First-principles data

Compound & Space group & Case & Theory & Remark & Result & lab value \\
\hline
FeCo2Ni & Pmm2 & - & MACE-MPA-0 (machine-learned potential) & - & G$_{VRH}$ 70.59 GPa; Young's modulus (Voigt–Reuss–Hill average) 186.8 GPa; VRH Poisson's ratio 0.323; aggregate compressional wave velocity V$_P$ 5.597 km/s; polycrystalline transverse sound velocity 2.862 km/s; Debye temperature derived from elastic moduli 426.7 K & - \\
rutile titania & No. 136 & under uniaxial strain of -1% in the [100] direction & PET-OMat-S (machine-learned potential) & - & cell volume per atom 10.7 A^3/atom & unstrained TiO2 (P42/mnm): volume 10.41 Å³/atom (diffraction) \\
cubic sodium tetraselenoantimonate & No. 217 & biaxial ε$_∥$ = +2%, (001) plane & MACE-MPA-0 (machine-learned potential) & - & cell volume per atom 28.0 A^3/atom & unstrained Na3SbSe4 (I-43m): volume 26.38 Å³/atom (diffraction) \\
Al2CO & P-6m2 & - & PBEsol & - & frequency of the lowest Γ-point optical mode (negative values denote imaginary frequencies) 300.1 cm^-1; mean high-frequency relative permittivity 5.297; orientationally averaged refractive index in the long-wavelength limit 2.301 & Al2CO (hexagonal, P63mc): refractive index 2.11 (at 589 nm, in the basal plane) \\
InSbSe$_3$ & No. 160 & at the lattice parameters of BiSbSe$_3$ & PBE+D3(BJ) & - & frequency of the lowest Γ-point optical mode (negative values denote imaginary frequencies) 40.13 cm^-1 & - \\
BaCaCu$_2$Se$_4$ & No. 123 & - & MACE-MPA-0 (machine-learned potential) & - & cell volume per atom 25.7 A^3/atom & - \\
Ta$_5$ZrC$_3$Si$_3$ & No. 8 & - & PBEsol & - & E$_{form}$ -0.49 eV/atom & - \\
KLiTe & P4/nmm & -1.5% biaxial strain in the (001) plane & LDA & - & theoretical minimum direct band gap 2.592 eV & - \\
Sc$_2$YAlO$_6$ & No. 146 & - & PBEsol & - & theoretical minimum direct band gap 4.434 eV & - \\
defect chalcopyrite HgGa2Se4 & I-4 & - & r2SCAN & without LO-TO splitting & top zone-centre optical mode 254 cm^-1 & - \\
Cd$_5$ZnS$_5$Se & No. 157 & - & PBEsol+D3(BJ) & - & effective mass of electrons 0.11 m0 & - \\
TiSi2O6 & C222 & - & SevenNet-l3i5 (machine-learned potential) & - & cell volume per atom 16.0 A^3/atom & - \\
Ga7Te10 & R32 & +2.4% uniaxial strain along [1-100], other dimensions held & HSE06@PBE & - & theoretical electronic band gap 1.55 eV & - \\
gadolinium monosulfide (GdS) & No. 225 & biaxial ε$_∥$ = +3%, (11-20) plane & PBEsol & - & largest on-site spin moment 6.722 μB; energy relative to the unstrained structure 19.56 meV/atom; avg. in-plane stress (+ = tension) 4.806 GPa & - \\
TaNbO5 & Pm & - & SevenNet-0+D3(BJ) (machine-learned potential) & - & cell volume per atom 14.1 A^3/atom & - \\
Hf2MoCN2 & P-3m1 & - & SevenNet-0 (machine-learned potential) & - & G$_{VRH}$ 72.85 GPa; Young's modulus (Voigt–Reuss–Hill average) 201.6 GPa; single-crystal elastic constant C11 349.5 GPa; single-crystal elastic constant C12 215.3 GPa; single-crystal elastic constant C13 275.4 GPa; single-crystal elastic constant C33 438.2 GPa & - \\
wurtzite magnesium telluride & - & biaxial ε$_∥$ = +0.8%, (11-20) plane & r2SCAN+rVV10 & - & cell volume per atom 33.7 A^3/atom & unstrained MgTe (P63mc): volume 32.42 Å³/atom (diffraction) \\
silicon dioxide (SiO$_2$) & No. 20 & +2% equibiaxial strain in (001), other strain components zero & HSE06@PBE & - & theoretical electronic band gap 7.43 eV & unstrained SiO2 (phase not stated): band gap 9.0 eV (300 K) \\
Sr$_2$ZrO$_4$ & No. 55 & biaxial ε$_∥$ = -0.5%, (010) plane & MACE-MPA-0+D3(BJ) (machine-learned potential) & - & energy relative to the unstrained structure 0.446 meV/atom; avg. in-plane stress (+ = tension) -0.959 GPa & - \\
Fe$_2$Pt$_2$PdNi & No. 8 & under uniaxial strain of +2.4% in the [100] direction & LDA & - & lattice parameter a 8.357 Å; lattice constant b 3.718 Å; c-axis length 5.221 Å; crystallographic density D$_x$ 14.29 g/cm^3; mean NN distance 2.591 Å; shortest Pt–neighbor distance in the first coordination shell 2.586 Å & - \\
Si2N2O & Cmc21 & - & PET-OMat-S+D3(BJ) (machine-learned potential) & - & G$_{VRH}$ 89.80 GPa; Young's modulus (Voigt–Reuss–Hill average) 207.1 GPa & shear modulus 100 GPa (ceramic, 99.6% dense), Young's modulus 220 GPa (ceramic, hot-pressed) \\
Si$_3$Ge$_2$Sn & No. 156 & biaxial ε$_∥$ = -0.5%, (0001) plane & PET-MAD-S 1.6 (machine-learned potential) & - & energy relative to the unstrained structure 0.541 meV/atom; avg. in-plane stress (+ = tension) -0.752 GPa & - \\
HfSnO$_4$ & No. 115 & - & GW (G0W0 from LDA) & - & theoretical minimum direct band gap 3.536 eV & - \\
zircon-type BTaO$_4$ & - & - & r2SCAN & - & frequency of the lowest Γ-point optical mode (negative values denote imaginary frequencies) 162.1 cm^-1; mean high-frequency relative permittivity 4.782; orientationally averaged refractive index in the long-wavelength limit 2.187; double refraction (n$_e$ − n$_o$) 0.005 & - \\
SiGe & No. 53 & biaxial ε$_∥$ = -3%, (001) plane & PET-MAD-S 1.6 (machine-learned potential) & without LO-TO splitting & top zone-centre optical mode 512 cm^-1 & Si0.5Ge0.5 (diamond-type random alloy, Fd-3m): highest zone-centre phonon 490 cm⁻¹ (film, 300 K, Raman scattering) \\
indium(III) antimonide (InSb) & - & - & r2SCAN & - & cell volume per atom 35.3 A^3/atom & volume 33.85 Å³/atom (diffraction) \\
BaMgZrTiO$_6$ & No. 216 & - & rSCAN & doubtful: it includes the strain energy of another functional's geometry & E$_{form}$ -3.13 eV/atom & - \\
Rh5PtB6 & R32 & +0.5% biaxial strain in the (0001) plane & PBEsol & - & density of states within about 0.4 eV of the Fermi energy 0.235 states/eV per atom; energy relative to the unstrained structure 0.440 meV/atom; avg. in-plane stress (+ = tension) 1.476 GPa & - \\
B$_3$N$_2$As & No. 187 & - & r2SCAN+rVV10 & - & theoretical electronic band gap 0.27 eV & - \\
9R Li & R-3m & - & PET-MAD-S 1.6 (machine-learned potential) & - & cell volume per atom 21.1 A^3/atom & volume 21.06 Å³/atom (20 K, diffraction) \\
PdSnSb$_2$ & No. 160 & at the lattice parameters of NiSnSb$_2$ & PBEsol & - & density of states within about 0.2 eV of the Fermi energy 0.496 states/eV per atom; average Fermi velocity 7.095 10⁵ m/s & - \\
Ge2ZrSnO6 & R3m & - & GW (G0W0 from PBE) & - & theoretical electronic band gap 3.97 eV & - \\